DFT results

With MACE-MPA-0 (machine-learned potential), we obtain for TaNbMo3 (R3m) a V/N of 16.6 A^3/atom.
Calculations on LiMgLaPd2 (I-4m2) (uniaxially strained by -0.8% along [100]) with r2SCAN yield a V/N of 20.4 A^3/atom.
With PBEsol, we obtain for YHfPt4Al2 (P-6m2) a V/N of 17.5 A^3/atom.
With PET-OMat-S (machine-learned potential), we obtain for Mg2GaGe (C2) a V/N of 20.3 A^3/atom.
With r2SCAN, we obtain for ordered ZrSi1.75Ge0.25 (Cm) a V/N of 16.9 A^3/atom.
Experiment gives unstrained Ta (Im-3m) a volume of 18.01 Å³/atom (diffraction). Calculations on bcc Ta (uniaxially strained by +1.2% along [111]) with AM05+SOC yield a V/N of 17.7 A^3/atom.
When BN (P63/mmc) is measured, the volume is 9.04 Å³/atom (diffraction). Calculations on hexagonal BN with GFN1-xTB (tight binding) yield a V/N of 9.3 A^3/atom.
Calculations on Al2BP3 (I-4m2) with PBEsol yield a V/N of 17.2 A^3/atom.
With HISS, we obtain for Ba3Sr3As4P2 (P-62m) a V/N of 32.5 A^3/atom.
With PBE0, we obtain for ordered Mg0.2Cd0.8S (R3m) a V/N of 24.9 A^3/atom.
Calculations on LaNiZnGa (R3m) with r2SCAN yield a V/N of 19.8 A^3/atom.
Calculations on Hf2AgGa (Fm-3m) with r2SCAN+rVV10 yield a V/N of 18.5 A^3/atom.
With HSE06, we obtain for Zr2B (R3m) a V/N of 17.0 A^3/atom.
With PBEsol, we obtain for ordered Ga0.75Al0.25As0.5Sb0.5 (R3m) (uniaxially strained by +2% along [1-100]) a V/N of 26.0 A^3/atom.
With HSE06, we obtain for Cu2Te2S (C2/m) (+1.5% biaxial strain in the (001) plane) a V/N of 23.1 A^3/atom.
Calculations on ordered MgSe0.25Te0.75 (R3m) (-0.8% equibiaxial strain in (0001)) with r2SCAN yield a V/N of 31.5 A^3/atom.